## fcc nickel, under biaxial strain of -0.75% in the (001) plane
SevenNet-0 (machine-learned potential) results
volume: 10.7 Å³ per atom
experiment: unstrained Ni (Fm-3m): volume 10.94 Å³/atom (293 K, diffraction)

## Cs2PbSnBr6 (P4/mmm)
PBE results
volume: 42.4 Å³ per atom

## SnSi3 (P3m1), +1.2% uniaxial strain along [1-100]
r2SCAN results
volume: 23.6 Å³ per atom

## molybdenum tungsten sulfide MoWS4 (P-6m2), under biaxial strain of +1% in the (0001) plane
GFN1-xTB (tight binding) results
remark: doubtful: it relaxed to a cell whose proportions differ from the given one's by over 8%
volume: 17.6 Å³ per atom

## Ti3Ru8Al (R3m)
r2SCAN results
volume: 15.0 Å³ per atom

## Si6C5Ge (P3m1)
rev-vdW-DF2 results
volume: 12.4 Å³ per atom

## HgSTe4 (Pmmn), under 1.5 GPa
r2SCAN results
volume: 28.4 Å³ per atom

## magnesium zinc oxide Mg3ZnO4 (C2/m), under biaxial strain of +0.5% in the (001) plane
PET-OMat-S (machine-learned potential) results
volume: 9.8 Å³ per atom

## TiNbSi4 (Amm2)
PET-MAD-S 1.6 (machine-learned potential) results
volume: 14.4 Å³ per atom

## Hf3N2O3 (Cmcm), at 4 GPa
PBE results
volume: 13.8 Å³ per atom

## caesium carbonate (P63/mcm)
r2SCAN results
volume: 20.6 Å³ per atom
experiment: Cs2CO3 (P21/c): volume 21.21 Å³/atom (diffraction)

## gallium aluminum arsenide GaAl2As3 (P3m1)
PBE results
volume: 23.6 Å³ per atom

## lead cadmium sulfide PbCd2S3 (Cc), Cc configuration
PBE results
volume: 29.3 Å³ per atom

## CdBaPF (P4/nmm), under biaxial strain of +1.5% in the (001) plane
PBE results
volume: 23.4 Å³ per atom

## barium titanium oxide (Amm2), under biaxial strain of +2.4% in the (001) plane
LDA results
volume: 12.7 Å³ per atom
experiment: unstrained BaTiO3 (Amm2): volume 12.87 Å³/atom (diffraction)

## hafnium antimonide Hf2Sb (P4/nmm)
rSCAN results
volume: 21.7 Å³ per atom